Simulation summary

Experimentally, Li2CN2 (I4/mmm) has a density of 1.51 g/cm³ (tetragonal). Calculations on Li2CN2 (I4/mmm) with r2SCAN+rVV10 yield a volumetric mass density of 1.56 g cm⁻³ and an E_coh of 4.89 eV/atom.

As measured, IrSbS (Pca21) has a volume of 18.23 Å³/atom (diffraction). With HSE06 hybrid DFT, we obtain for orthorhombic IrSbS (Pca2₁, No. 29) an average volume per atom of 18.4 A^3/atom.